Computed values

Within HSE06@PBE, a free-standing 2D crystal of indium selenide InSe [R3m] (3 layers) is found to have an E_vac − E_VBM of 5.81 eV.

Within RPBE, the (110) surface of Si2N2O [Cmc21] (9.4 Å film) is found to have an E_vac − E_VBM of 6.56 eV.

Within PBE, a (101̄0) slab of zincite (ZnO) (11.2 Å film) is found to have an E_vac − E_VBM of 5.77 eV. In the lab, it shows an ionisation energy of 7.82 eV ((10-10) face).

Within PBE, the (10-10) surface of wurtzite HgTe [P63mc] (8.0 Å film) is found to have an E_vac − E_VBM of 4.99 eV. In experiments on HgTe (F-43m), the ionisation energy is 5.5 eV (photoelectric threshold).

Within r²SCAN+rVV10, a sheet of WMoSe4 [Pmmn] (3 layers) is found to have an E_vac − E_VBM of 5.14 eV.

A (101̄0) slab of cesium magnesium chloride CsMgCl₃ [P6₃/mmc] (12.5 Å film) was studied in LDA, where its E_vac − E_VBM equals 6.28 eV.

Within HSEsol, the (112̄0) SrGeTeS₆ surface [P312] (12.7 Å film) (remark: doubtful: the cells may differ in a second way, such as a distortion that only some of them made, so their differences needn't come from the stated change) is found to have an E_vac − E_VBM of 7.01 eV.

Within HSE06@PBE, a free-standing 2D crystal of Sb₆SSe₄Te₄ [Cm] (1 layer) (remark: doubtful) is found to have an E_vac − E_VBM of 5.45 eV.

Within PBE+D3(BJ), a free-standing 2D crystal of ordered Hf₀.₅Zr₀.₅Se₃ [Pm] (1 layer) (remark: doubtful) is found to have an E_vac − E_VBM of 5.16 eV.

Within HSE06@PBE, the neutral point defect V_Se (site 2 of 3) in a sheet of Mo₃SSe₃Te₂ (27-atom cell) (remark: doubtful) is found to have an E_vac − E_VBM of 5.35 eV.

Within HSE06@PBE, the (010) surface of InGaN2 [Pmc21] (11.8 Å film) is found to have an E_vac − E_VBM of 5.86 eV.

A sheet of WMo3O12 [Amm2] (1 layer) was studied in PBE (remark: doubtful), where its E_vac − E_VBM equals 8.09 eV.

A (110) thin film of indium arsenide InAs (about 9 Å thick) was studied in r2SCAN, where its E_vac − E_VBM equals 5.13 eV.

Within PBEsol, a free-standing 2D crystal of ordered GeS₀.₅Se₀.₅ [P2₁/m] (2 layers) is found to have an E_vac − E_VBM of 4.71 eV. Measurements on GeS0.5Se0.5 (alloy, Pnma) find an ionisation energy of 5.6 eV (XPS).

Within PBE+D3(BJ), a free-standing 2D crystal of Sb₂S₃ [C2/m] (1 layer) is found to have an E_vac − E_VBM of 6.10 eV.

Within WC, the (110) surface of zinc-blende GaAs [F-43m] (8.2 Å film) is found to have an E_vac − E_VBM of 4.93 eV. When the (110) surface of GaAs (F-43m) is measured, the ionisation energy is 5.49 eV ((110) face, photothreshold).